[rev-vdW-DF2] B2Se3 (space group R-3c): cell volume per atom = 21 Å³ per atom
[DFT-r2SCAN] ZrTiVN (space group P-6m2): cell volume per atom = 14 Å³ per atom
[DFT-PBE] rocksalt hafnium(IV) carbide, -2% uniaxial strain along [001]: cell volume per atom = 12 Å³ per atom
[r2SCAN+rVV10] CoPd (space group Pm-3m, No. 221): cell volume per atom = 14 Å³ per atom
[PBE+D3(BJ)] W2MoS3Se3 (space group Cm, No. 8), -0.8% biaxial strain in the (001) plane: cell volume per atom = 18 Å³ per atom
[SevenNet-l3i5 (machine-learned potential)] HfZr3O8 (space group Cmmm): cell volume per atom = 11 Å³ per atom
[EAM (force field)] Ag2Cu2Al (space group Immm), -1.2% biaxial strain in the (100) plane: cell volume per atom = 15 Å³ per atom
[DFT (LDA)] TaHfW2N4 (space group Cm, No. 8): cell volume per atom = 10 Å³ per atom
[r2SCAN+D3(BJ)] Ga3ScO6 (space group R3, No. 146): cell volume per atom = 10 Å³ per atom
[LAK] Pb2SnTiO6 (space group Imm2, No. 44): cell volume per atom = 13 Å³ per atom
[DFT-r2SCAN] T-La2CuO4 (space group I4/mmm), +1% uniaxial strain along [001]: cell volume per atom = 14 Å³ per atom; vs experiment: unstrained La2CuO4 (Cmce): volume = 13.58 Å³/atom (diffraction)
[DFT-PBE] ordered HgS0.5Te0.5 (space group P3m1, No. 156), +1% uniaxial strain along [0001]: cell volume per atom = 32 Å³ per atom
[DFT-r2SCAN] CdHgZnS3 (space group P3m1, No. 156): cell volume per atom = 24 Å³ per atom
[PET-OMAD-S+D3(BJ) (machine-learned potential)] HfGeTe4 (space group Cmc2_1, No. 36), +1.5% biaxial strain in the (010) plane: cell volume per atom = 27 Å³ per atom; vs experiment: unstrained HfGeTe4 (Cmc21): volume = 29.03 Å³/atom (290 K, diffraction)
[DFT-r2SCAN] Li2W2O7 (space group P-1), +1% biaxial strain in the (001) plane: cell volume per atom = 13 Å³ per atom; vs experiment: unstrained Li2W2O7 (P-1): volume = 12.26 Å³/atom (diffraction)
[DFT-PBE] KLiNb2O6 (space group R3, No. 146): cell volume per atom = 16 Å³ per atom
[DFT-PBE] AgTiS2 (space group R3m, No. 160): cell volume per atom = 18 Å³ per atom
[PET-OMat-S (machine-learned potential)] δ-molybdenum mononitride (space group P6_3mc, No. 186): cell volume per atom = 10 Å³ per atom; vs experiment: volume = 10.01 Å³/atom (diffraction)
[DFT-PBEsol] aluminium monoxycarbide (space group P-6m2, No. 187), at 9 GPa: cell volume per atom = 10 Å³ per atom
[MACE-MPA-0+D3(BJ) (machine-learned potential)] HfZrTi2O8 (space group Pmm2, No. 25), +2.4% uniaxial strain along [001]: cell volume per atom = 13 Å³ per atom
[MACE-MPA-0 (machine-learned potential)] Mn2Fe3Ni7 (space group Fmmm), +0.5% biaxial strain in the (001) plane: cell volume per atom = 11 Å³ per atom
[DFT-PBEsol] zinc-blende ZnSe (space group F-43m): cell volume per atom = 22 Å³ per atom; vs experiment: volume = 22.76 Å³/atom (diffraction)
[PET-OMat-S (machine-learned potential)] CoNi3Ge2Si2 (space group Pm, No. 6), -0.8% biaxial strain in the (010) plane: cell volume per atom = 13 Å³ per atom
[GFN1-xTB (tight binding)] WMo2VS8 (space group Imm2), -2.4% biaxial strain in the (010) plane (remark: doubtful: it relaxed to a cell whose proportions differ from the given one's by over 8%): cell volume per atom = 16 Å³ per atom
[DFT-PBE] CuAu-I Al0.5Ga0.5As: cell volume per atom = 24 Å³ per atom
[DFT-PBE] CaZnFe4O8 (space group R3m, No. 160), -1.5% uniaxial strain along [1-100]: cell volume per atom = 11 Å³ per atom
[PBE+D3(BJ)] VSnS2Se2 (space group P3m1), +1% biaxial strain in the (0001) plane: cell volume per atom = 22 Å³ per atom
[DFT (LDA)] Cd2GeSiO6 (space group R3): cell volume per atom = 11 Å³ per atom
[DFT-PBE] Y5Co5Ga (space group Cmcm, No. 63): cell volume per atom = 19 Å³ per atom; vs experiment: volume = 19.80 Å³/atom (diffraction)
[MACE-MPA-0 (machine-learned potential)] La2ScAl3O9 (space group Cmmm): cell volume per atom = 11 Å³ per atom
[DFT-r2SCAN] NaNbO3 (space group R3m): cell volume per atom = 12 Å³ per atom; vs experiment: NaNbO3 (Pbcm): volume = 11.89 Å³/atom (diffraction)
[DFT-PBE] β-HgS (space group F-43m): cell volume per atom = 27 Å³ per atom; vs experiment: volume = 25.05 Å³/atom (diffraction)